Computed values

Formula & Symmetry & Case & Theory & Remark & Result & observed \\
\hline
A15 Nb3Al & Pm-3n & - & PBEsol & - & lattice constant a 5.140 angstrom; mass density 7.478 g/cm^3; mean NN distance 2.646 angstrom & a = 5.187 Å (experimental column of Table I), density = 7.272 g/cm³ (X-ray) \\
CoNb2O6 & P42/mnm & - & PBE & - & heat of formation -2.20 eV atom⁻¹ & - \\
ordered W$_{0.8}$Mo$_{0.2}$ & No. 139 & - & EAM (force field) & - & average volume per atom 15.9 Å3/atom & - \\
Co$_{6}$Pd & No. 12 & (100) biaxial strain, ε = -1% & PBEsol & - & magnetic moment per atom 1.46 μB per atom & - \\
Bi2MnFeO6 & R3 & - & LAK & doubtful: it includes the strain energy of another functional's geometry & heat of formation -1.59 eV atom⁻¹ & - \\
In$_{2}$AlAs$_{2}$Sb & No. 44 & under uniaxial strain of -1% in the [001] direction & PBEsol & - & average volume per atom 28.3 Å3/atom & - \\
boron nitride & No. 187 & (0001) biaxial strain, ε = +3% & LDA & without LO-TO splitting & highest-frequency Γ mode without LO–TO splitting 1230 cm⁻¹ & unstrained BN (hexagonal, AA' stacking, P63/mmc): highest zone-centre phonon = 1367 cm⁻¹ (infrared spectroscopy) \\
tetragonal BaTiO3 & P4mm & at 2.5 GPa & PBE & - & ΔV/V -2.542 % & - \\
BaAl$_{2}$HfO$_{6}$ & No. 155 & - & PBE & - & lattice constant a 5.393 angstrom; c-axis length 13.30 angstrom; mass density 6.926 g/cm^3; mean NN distance 2.013 angstrom; shortest Ba–X distance (X in the first shell) 2.516 angstrom; maximum first-shell bond length around barium 2.877 angstrom & - \\
ordered Ge$_{0.5}$Si$_{0.5}$O$_{2}$ & No. 216 & - & PBE & doubtful & hole eff. mass (directional harmonic avg.) 1.736 m_0 & - \\
RuNbO$_{4}$ & No. 65 & - & PBE & - & heat of formation -1.84 eV atom⁻¹ & - \\
Pb$_{2}$MgS$_{3}$ & No. 164 & - & LDA & - & heat of formation -0.96 eV atom⁻¹ & - \\